DFT results

| Formula | Space group | Case | Functional | Remark | Result | experiment |
|---|---|---|---|---|---|---|
| In$_{2}$Al$_{2}$P$_{2}$AsSb | Pmm2 | - | DFT (PBEsol) | - | mean distance from Al to its 4 nearest neighbours 2.482 Å | - |
| delafossite PdCoO2 | R-3m | - | DFT-LDA | doubtful | density of states within about 0.4 eV of the Fermi level 0.306 states/eV per atom | - |
| rock-salt ZrC | Fm$\bar{3}$m | - | TPSS | - | density of states within about 0.4 eV of the Fermi level 0.163 states/eV per atom | - |
| In$_{4}$Br$_{3}$Cl | Cm | - | revTPSS | - | hole mass (harmonic mean over directions) 0.368 m_e | - |
| Li$_{3}$Cl$_{2}$I(100) surface | I4/mmm | t$_{film}$ = 5.8 Å | HSE06 hybrid DFT | doubtful: the cell's symmetry or starting geometry may have kept it from a lower structure | calculated band gap 3.49 eV | - |
| AlGa(10$\bar{1}$0) surface | R$\bar{3}$m | t$_{film}$ = 10.0 Å | DFT (PBE) | doubtful | density of states within about 0.2 eV of the Fermi level 0.393 states/eV per atom | - |
| MgCuO3 | R-3 | - | SCAN | doubtful | calculated gap between filled and empty levels 0.065 eV | - |
| SnSi$_{3}$O$_{8}$ | Cmmm | neutral oxygen vacancy (next to 3 Si), vs. pure elements, 24 atoms/cell | vdW-DF-C09 | - | formation energy 6.51 eV | - |
| In3AlGa4As8 | Pm | - | DFT (PBEsol) | - | hole mass (harmonic mean over directions) 0.060 m_e | - |
| Ga$_{4}$AsP$_{3}$ | P$\bar{4}$3m | - | DFT (PBEsol) | - | shear modulus (Hill average) 50.65 GPa; Young's modulus (Hill average) 125.8 GPa; energy of mixing from GaAs and GaP in the F-43m structure 6.380 meV/atom; Poisson's ratio (Hill average) 0.242; Vickers hardness (empirical estimate) 7.648 GPa; longitudinal speed of sound in a polycrystal 5.761 km/s | - |
| WVN$_{2}$(100) surface | Imm2 | t$_{film}$ = 5.6 Å | DFT (PBEsol) | - | work function 4.51 eV | - |
| Ge$_{3}$Si$_{3}$N$_{8}$ | P$\bar{6}$ | neutral silicon antisite on the germanium site, vs. pure elements, 28 atoms/cell | DFT (PBEsol) | - | formation energy -2.38 eV | - |
| PdTiMoS6 | Cm | Se substituting for S (site 4 of 6), 1/18 substitution | r2SCAN+D3(BJ) | - | lattice constant a 11.68 Å; lattice constant b 3.177 Å; lattice constant c 9.781 Å; mean distance from the doped site to its 3 nearest neighbours 2.626 Å; change in volume per atom 0.787 % | - |
| C54 TiSi$_{2}$(010) surface | - | t$_{film}$ = 4.1 Å | revPBE | - | calculated band gap 0.00 eV | bulk TiSi2 (Fddd): band gap 0 eV (a metal, no gap) |
| beta-cristobalite SiO$_{2}$ | I$\bar{4}$2d | - | PBE0@PBE | - | calculated smallest direct gap 8.492 eV | SiO2 (P42/mnm): optical gap 8.75 eV (single crystal, 290 K, optical absorption threshold) |
| Nb$_{2}$AsP(010) surface | Imm2 | t$_{film}$ = 5.1 Å | DFT-LDA | - | surface energy 2.92 J/m2 | - |
| Mo$_{4}$Se$_{7}$S | - | neutral molybdenum vacancy (next to 6 Se) in a sheet, simulation box of 36 atoms | DFT (PBEsol) | - | height between the outermost atoms 3.374 Å; mean outward shift of the defect site's first shell of neighbours -0.098 Å; largest shift of a host atom 0.119 Å | - |
| cubic SnO$_{2}$(001) surface | Pa$\bar{3}$ | t$_{film}$ = 5.2 Å | DFT (PBEsol) | - | ionization potential 7.40 eV | SnO2 (P42/mnm): ionisation energy 8.6 eV |
| NbCl4 | C2/m | - | rev-vdW-DF2 | - | calculated band gap 0.97 eV | - |
| SnTiSe$_{4}$ | P2/m | atomically thin sheet, 2-layer-thick film | optB88-vdW | doubtful: the cells may differ in a second way, such as a distortion that only some of them made, so their differences needn't come from the stated change | density of states within about 0.2 eV of the Fermi level 0.255 states/eV per atom | - |
| Si | P$\bar{3}$m1 | - | HSEsol | - | calculated widest gap near the Fermi level 1.112 eV; calculated gap between filled and empty levels 1.112 eV | Si (phase not stated): band gap 1.12 eV (indirect, intrinsic) |
| SnSi3 | I-42d | - | GFN1-xTB (tight binding) | doubtful: the cell and its end members may not have kept one structure | energy of mixing from Sn and Si in the I41/amd structure -29.17 meV/atom | - |
| Pd$_{2}$CaP$_{2}$ | I4/mmm | neutral phosphorus vacancy, simulation box of 25 atoms | r2SCAN meta-GGA | - | density of states within about 0.4 eV of the Fermi level 0.393 states/eV per atom | - |
| Ba2Sn | Pnma | In substituting for Sn, 1 in 8 | HSEsol | - | calculated gap between filled and empty levels 0.091 eV; net spin moment of the cell 1 μB; largest spin moment on one atom 0.130 μB | - |